{"formula": "Ge2MoCrSe6", "case": "two-dimensional crystal", "xc": "HSE06", "remark": "not the ground state", "largest spin moment on one atom [μB]": 3.309}
{"formula": "monoclinic NaFeO2", "sg": "C2/m", "case": "ε_biax = -0.5% in the (100) plane", "xc": "LDA+U", "largest spin moment on one atom [μB]": 4.144, "measured": "unstrained NaFeO2 (β, Pna21): ordered moment = 4.2 μB (for Fe, 290 K)"}
{"formula": "T-phase BiFeO3", "case": "ε_biax = -0.8% in the (001) plane", "xc": "LDA+U", "largest spin moment on one atom [μB]": 3.974, "measured": "BiFeO3 (R3c): ordered moment = 3.9 μB (for Fe, give or take 0.2, including the spin that spreads onto neighbouring oxygen, at 5 K, by inelastic neutron scattering, on a single crystal)"}
{"formula": "Dy2CF2", "sg": "P-3m1", "xc": "HSE06", "largest spin moment on one atom [μB]": 4.912}
{"formula": "orthorhombic MnZnGeO4", "sg": "Pnma", "xc": "PBE+U", "largest spin moment on one atom [μB]": 4.640}
{"formula": "Nd2NiO4", "sg": "I4/mmm", "case": "at 9 GPa", "xc": "PBE+U", "remark": "not the ground state", "largest spin moment on one atom [μB]": 2.864, "measured": "Nd2NiO4 (low-temperature tetragonal (LTT) Ruddlesden-Popper, P42/ncm) at ambient pressure: ordered moment = 3.2 μB (powder, for Nd, 1.5 K, earlier experiment)"}
{"formula": "NiAs-type MnSe", "case": "ε_biax = -2% in the (0001) plane", "xc": "PBE0", "largest spin moment on one atom [μB]": 4.374}
{"formula": "NiRhF5", "sg": "Cmcm", "xc": "r2SCAN", "largest spin moment on one atom [μB]": 1.770}